Simulation summary

## MgHg3Te4 in P-4m2
r2SCAN meta-GGA results
calculated smallest direct gap: 0.232 eV

## In3PAs2 in I4/mmm
HSE06 hybrid DFT results
calculated band gap: 0.0 eV
expt.: In3PAs2 (alloy, F-43m): band gap = 0.7 eV (0 K, transmission edge and photoluminescence)